Computed values

With RPBE, we obtain for the body-centered cubic tantalum(110) surface a RPBE E_ads(N2, molecular) of -2.41 eV. Calculations on wurtzite magnesium selenide with HSE06+D3 yield a magnetization M of 0.00 Bohr magnetons per atom. Calculations on the HfZr2Si(310) surface (P42/n) with r²SCAN yield a surface energy per unit area of 2.01 J/m^2. Calculations on ScNiAl2 (Cmcm) with r²SCAN yield a V/N of 15.8 Å3/atom. With HSE, we obtain for Ni12Sb3As2 (P2/m) a calculated energy band gap of 0.00 eV. With r2SCAN, harmonic, we obtain for Zr3O3N2 (P-1) a r2SCAN-calculated lowest optical vibrational frequency at Γ (minus sign for imaginary modes) of 102 cm^-1, a maximum Γ-point phonon frequency ω_max (r²SCAN, no non-analytic term correction) of 808 cm^-1, a r2SCAN frequency of the softest cell-doubling mode (imaginary shown as negative) of 51 cm^-1, a r2SCAN imaginary soft-mode frequency (most negative value, 0 if none) of 0 cm^-1, a maximum phonon frequency (r2SCAN) of 851 cm^-1 and a centre of gravity of the r²SCAN vibrational density of states of 369 cm^-1. Calculations on PbCu2O2 (C2/c) with HSE yield a calculated energy band gap of 1.57 eV. Measurements on it find a band gap of 1.7 eV (powder, optical measurement). Calculations on Th3Au4Sn4 (I-42m) with HSE yield a calculated lowest direct bandgap of 0.75 eV and a calculated energy gap including spin-orbit interaction of 0.30 eV. Calculations on the Sr3Be2ZnSi3(010) surface (Cmcm) with r²SCAN yield a surface energy per unit area of 0.87 J/m^2. Calculations on AlGe2As (Pmm2) with r2SCAN+rVV10 yield a theoretical density of 4.50 g/cm^3, an E_compound − E_competing phases of 54 meV/atom and a cohesive energy (E_coh) of 3.98 eV atom⁻¹. Calculations on Hf2CN (R-3m) with r²SCAN yield a theoretical density of 13.20 g/cm^3, an E_compound − E_competing phases of 9 meV/atom, a cohesive energy (E_coh) of 7.90 eV atom⁻¹ and a D(EF) of 0.22 per eV per atom. With r²SCAN, we obtain for Rb8Pd3PtGe4O16 (P-4) a magnetization M of 0.00 Bohr magnetons per atom. Calculations on Zr2SbN2 (P-3m1) with GGA-PBEsol yield a shear elastic modulus of 34 GPa and a Young modulus of 95 GPa. Calculations on the (110) surface of orthorhombic ZnSiN2 (Pna21) with r²SCAN (remark: may be polar) yield a surface energy per unit area of 2.33 J/m^2. With HSE, we obtain for CaGa4O7 (C2/c) a V/N of 13.6 Å3/atom. When it is measured, the volume is 13.36 Å³/atom (diffraction). With r2SCAN+rVV10, we obtain for (CH4)(S8)2 (P-4) a theoretical density of 1.86 g/cm^3, an E_compound − E_competing phases of 11 meV/atom and a cohesive energy (E_coh) of 3.21 eV atom⁻¹. Calculations on Ni8O7 (P21/m) with r²SCAN yield a magnetization M of 0.00 Bohr magnetons per atom. With r²SCAN, we obtain for helium in an interstitial position in double perovskite Ba2InSbO6 a net cell magnetic moment change ΔM for one added He atom of 0.00 μ_B. Calculations on a neutral vacant cerium site in orthorhombic barium cerate (Pnma) (cerium-rich environment) with r²SCAN yield an E_form of 15.11 eV. With r2SCAN+rVV10, we obtain for Sr5Sb2As (Pnma) (remark: the magnetic order is undecided) a maximum magnetic moment on an individual atom of 0.07 μ_B and a magnetic polarization J of 0.04 T. With r2SCAN+rVV10, we obtain for K6CdAs2Se (R-3m) a magnetization M of 0.00 Bohr magnetons per atom. With r²SCAN, we obtain for W2MoZn (P4/nmm) an E_f of 0.12 eV atom⁻¹. Calculations on Cr5N6 (P63/mcm) with r²SCAN yield an E_f of -0.57 eV atom⁻¹. With HSE, we obtain for CsXe34I (P-6m2) a calculated energy band gap of 2.57 eV. Calculations on Fe2Cr2O9 (C2/c) with r2SCAN+U+rVV10 yield an E_f of -1.51 eV atom⁻¹. With r²SCAN, we obtain for Ir2Pt2Ga3Ge4 (R-3m) a magnetization M of 0.00 Bohr magnetons per atom. Calculations on the Mn3N(010) surface (Cmcm) with r²SCAN yield a surface energy per unit area of 1.10 J/m^2. With HSE, we obtain for RaAgAuGeS4 (C2) a calculated energy band gap of 1.78 eV. With r²SCAN, we obtain for Mg3Ga6As8 (P-42m) a bulk elastic modulus of 64 GPa. Calculations on the (001) surface plane of Rb8Mo3O12(AsO4) (P-1) (on: anion) with r²SCAN yield an energy of adsorption Ead of H bound to an anion of -2.52 eV. Calculations on NaTi3O2N2 (R-3m) with r²SCAN yield an E_f of -2.34 eV atom⁻¹. With r2SCAN+rVV10, we obtain for ordered Ga0.5Al0.5N (P3m1) a theoretical density of 4.77 g/cm^3, an E_compound − E_competing phases of 8 meV/atom and a cohesive energy (E_coh) of 5.28 eV atom⁻¹.